Simulation summary

YInAl2N4 in C2/m by PET-OMAD-S (machine-learned potential) => bulk modulus B 195 GPa
TaAs$_{2}$ in I4/mmm, #139 by DFT-PBE => bulk modulus B 143 GPa
Ni$_{3}$PdSiGe$_{3}$ in Pm, #6 by MACE-MPA-0 (machine-learned potential) => bulk modulus B 132 GPa
Al$_{6}$P$_{3}$As$_{2}$Sb in P3m1, #156 by PET-OMAD-S (machine-learned potential) => bulk modulus B 71 GPa
SnPtAlLi in F$\bar{4}$3m, #216, with the lattice vectors of LiMgPtSn by DFT (LDA) => bulk modulus B 99 GPa
L21 MnCo$_{2}$Ti by DFT-PBE => bulk modulus B 171 GPa
δ-VN by DFT-PBEsol => bulk modulus B 345 GPa [measured: VN (Fm-3m): bulk modulus = 268 GPa (single crystal, film, Voigt-Reuss-Hill average of measured single-crystal elastic constants)]
fcc Ru by PBE+rVV10L => bulk modulus B 320 GPa [measured: Ru (hcp, P63/mmc): bulk modulus = 320.8 GPa]
Al$_{2}$SbAs in P$\bar{4}$m2, #115 by DFT (LDA) => bulk modulus B 65 GPa
HfMg$_{2}$SiO$_{6}$ in R3, #146 by SevenNet-0+D3(BJ) (machine-learned potential) => bulk modulus B 160 GPa
Ag by PET-OMat-S (machine-learned potential) => bulk modulus B 88 GPa [measured: bulk modulus = 100 GPa (fcc, commercial purity)]
ZrMg$_{7}$ in Fm$\bar{3}$m, #225 by DFT-PBE => bulk modulus B 44 GPa